Calculated properties

[DFT-PBEsol] HFeO2 (space group Cmcm), started as C2/m: average volume per atom = 8.2 Å³/atom [experimental value: volume 9.26 Å³/atom (diffraction)]